DFT results

compound & symmetry & case & method & remark & result & measured \\
\hline
orthorhombic WTaRbO6 & Imma, #74 & - & r²SCAN+rVV10 & - & net spin moment 0.00 Bohr magnetons per atom & - \\
tetragonal ZnZrGe2 & P4/nmm, #129 & - & DFT-r2SCAN & - & cell volume per atom 17.2 Å^3/atom & - \\
monoclinic IrScO4 & P21/c, #14 & lithium at an interstitial site & DFT-r2SCAN & may include the filling of a band & Li–host binding energy for a single guest atom 2.51 eV; single-Li insertion potential 2.51 V & - \\
monoclinic RhSe2Cl7(10-1) slab & P21/c, #14 & - & r²SCAN+rVV10 & - & surface energy 0.14 J/m² & - \\
tetragonal Al2GeTe & I-42d, #122 & - & r²SCAN+rVV10 & - & elongation ratio of the Wulff shape 1.07; flatness of the equilibrium crystal shape 1; area fraction of the dominant facet family in the Wulff shape 41 %; weighted surface energy γ̄ (Wulff shape) 0.839 J/m²; energy of formation for a particle 5 nanometres in size -0.074 eV per atom; equilibrium crystal shape (ECS) sphericity Ψ 0.95 & - \\
cubic GaCo4Se8 & F-43m, #216 & - & DFT-r2SCAN & - & bulk modulus K 71 GPa & - \\
orthorhombic CdK2O2 & Pbcn, #60 & - & r²SCAN+rVV10 & - & cell volume per atom 18.7 Å^3/atom & volume 19.20 Å³/atom (diffraction) \\
chalcopyrite ZnGeSb2 & I-42d, #122 & - & HSE06+D3 & - & cell volume per atom 27.3 Å^3/atom & - \\
rhombohedral TiHf4N5 & R-3m, #166 & beryllium at an interstitial site & DFT-r2SCAN & - & Be–host binding energy for a single guest atom -3.52 eV; relaxation volume Ω_rel of an interstitial beryllium atom 8.3 Å^3; Δμ_tot of the cell upon incorporation of a single Be atom 0.00 μ_B & - \\
1T-NbTe2 & P-3m1 & no spin & r²SCAN+rVV10 & - & cell volume per atom 27.1 Å^3/atom & NbTe2 (C2/m): volume 26.20 Å³/atom (diffraction) \\
tetragonal CdMg4Te5(210) slab & I-4, #82 & - & r²SCAN+rVV10 & - & VBM depth below vacuum 5.98 eV & - \\
monoclinic In2Cu2TeS3 & C2, #5 & - & DFT-r2SCAN & - & net spin moment 0.00 Bohr magnetons per atom & - \\
hexagonal Rh3GdB2 & P6/mmm, #191 & - & r²SCAN+rVV10 & - & modulus of elasticity in shear 77 GPa; Young's modulus (Y) 206 GPa & - \\
tetragonal Rh3FeTi8 & P4/mmm, #123 & - & DFT-r2SCAN & - & bulk modulus K 142 GPa & - \\
orthorhombic diniobium carbide(100) slab & Pnma, #62 & - & DFT-r2SCAN & - & E_vac − E_F 3.35 eV & - \\
double perovskite strontium yttrium ruthenate & - & - & DFT-HSE06 & - & calculated direct band gap 2.56 eV & - \\
rhombohedral Mg7Ca2(01-12) slab & R-3m, #166 & - & DFT-r2SCAN & - & surface energy 0.72 J/m² & - \\
Cu4HfTe4 & I-42m & - & DFT-r2SCAN & - & E_f -0.36 eV per atom & - \\
tetragonal Pd2SrSb2 & P4/nmm, #129 & - & DFT-r2SCAN & - & ρ 7.70 g/cm³; decomposition energy (negative if stable) -26 meV atom⁻¹; cohesive energy E_c 3.85 eV per atom; N(E_F) 0.41 per eV per atom & - \\
orthorhombic CoZrSi & Imm2, #44 & - & DFT-r2SCAN & - & cell volume per atom 15.0 Å^3/atom & - \\
Hf4N3 & R3m & dilute Y solute & DFT-r2SCAN & - & solution energy of Y -0.09 eV; E_sol(Y) at the solubility limit 0.52 eV; misfit volume of Y 5.3 Å^3 & - \\
orthorhombic Cu2V & Cmme, #67 & - & DFT-r2SCAN & - & bulk modulus K 174 GPa & - \\
triclinic Hf7N8 & P-1, #2 & - & DFT-HSE06 & - & calculated bandgap energy 0.00 eV & - \\
orthorhombic Au2La4O & Cmce, #64 & - & r²SCAN+rVV10 & - & ρ 8.55 g/cm³; decomposition energy (negative if stable) 39 meV atom⁻¹; cohesive energy E_c 5.28 eV per atom; N(E_F) 0.84 per eV per atom & - \\